Computed values

Task: estimate the r2SCAN meta-GGA result for a neutral vacancy on the selenium sublattice (V_Se) (site 2 of 3) in Tl₂SiSe₃ (space group No. 2) (36-site supercell).
Answer: largest displacement of a host atom 0.484 Å

Experiment gives Sc2O3 (Ia-3) a volume of 11.80 Å³/atom (diffraction).
Q: What does DFT (PBEsol) give for Gd2S3-type Sc₂O₃?
A: The volume per atom is 10.1 Å³/atom.